Mg2SiO4 (magnesium orthosilicate) in Fddd, (001) facet, 13.5 Å thick by HISS -> ionisation energy 8.64 eV
UAsTe in P4/nmm, (100) facet, 8.1 Å thick by PBEsol -> N(E) within ~0.2 eV of E_F 2.386 states/eV per atom, spin polarisation near the Fermi level 99.27 %, largest single-site spin moment (m_max) 1.922 Bohr magnetons
Cu7Zn2Ga2 in Imm2, (010) facet, 16.2 Å thick by r2SCAN -> average nearest-neighbor distance 2.462 Å, film thickness (nucleus to nucleus) 15.42 Å, shortest interatomic distance d_min 2.410 Å
BaMnCoP2, (100)-cut slab, ca. 8 Å thick by r2SCAN (remark: doubtful) -> electron work function 3.47 eV
Cd2HgO3 in R-3m, (10-10) facet, 3.9 Å thick by LDA -> electron work function 5.38 eV
TiRhAs, (110)-cut slab, thickness ≈ 8 Å, indices referred to the ordered cell, P substituted for the outermost As by WC -> E_vac − E_CBM 3.63 eV
NiSeO3 (nickel selenite) in Pnma, (100) facet, 8.8 Å thick by HSE06 (remark: not the ground state) -> γ_surf 0.52 J/m²
Y2CoZn in Fm-3m, (110) surface, 7.2 Å film by LDA (remark: doubtful: it includes the strain energy of another functional's geometry) -> γ_surf 1.32 J/m²
TaNiAl2 in P4/mmm, (110) surface, 4.0 Å film by HSE06 -> N(E) within ~0.2 eV of E_F 0.264 states/eV per atom
Au5SiSb in P4/mmm, Au_Si^{0} defect, vs. pure elements, 28 atoms/cell by r2SCAN-L (remark: doubtful: it includes the strain energy of another functional's geometry) -> formation energy 0.29 eV
BaVS3 (barium vanadium sulfide) in C2221, (110) facet, 11.4 Å thick by HSE06 -> largest single-site spin moment (m_max) 1.028 Bohr magnetons
Zr2Pd2AlSb in I-42d by r2SCAN -> bulk modulus B 128 GPa
RbBS3 in P21/c by HSE06 -> shortest interatomic distance d_min 1.900 Å
Ti3Se4STe in Cm by r2SCAN+D3(BJ) -> atomic volume 22.4 Å³/atom
RbTiSe2, (001)-cut slab, thickness ≈ 8 Å, indices referred to the ordered cell, Te substituted for the outermost Se by PBEsol -> E_vac − E_CBM 4.04 eV
Ti4Ag3 in I4/mmm by MS0 -> N(E) within ~0.4 eV of E_F 0.590 states/eV per atom
Sc2Co6B in Fm-3m, neutral B-on-Co antisite, 36-atom cell by PBEsol -> N(E) within ~0.4 eV of E_F 1.166 states/eV per atom, spin polarisation near the Fermi level -8.33 %, total spin moment m_s of the cell 3.069 Bohr magnetons, largest single-site spin moment (m_max) 0.636 Bohr magnetons
α-triniobium octabromide, ultrathin sheet, 2 monolayers by MGGAC -> electron work function 4.80 eV
V5B2P in I4/mcm, Vac_V^{0} defect (14-fold site), calculated in a cell of 32 atoms by HSE06 -> N(E) within ~0.4 eV of E_F 0.341 states/eV per atom
IrCoPtAl in P4mm, (110) facet, 7.8 Å thick by LDA (remark: doubtful: it includes the strain energy of another functional's geometry) -> γ_surf 2.75 J/m²
LaSO in Cmce, (110) facet, 8.0 Å thick by PBEsol -> calculated minimum vertical band gap 2.035 eV
AuIn2 in I4/mcm by HSE06 -> atomic volume 22.3 Å³/atom; vs experiment: AuIn2 (Fm-3m): volume 22.91 Å³/atom (diffraction)
Hf2Nb2VC5 in R-3m, Mo_Nb defect, 1 out of 8 by HSE06 (remark: doubtful: the cells may differ in a second way, such as a distortion that only some of them made, so their differences needn't come from the stated change) -> N(E) within ~0.4 eV of E_F 0.228 states/eV per atom
In4Al2P2Sb3As in Pm by PBEsol -> heat of formation -0.16 eV per atom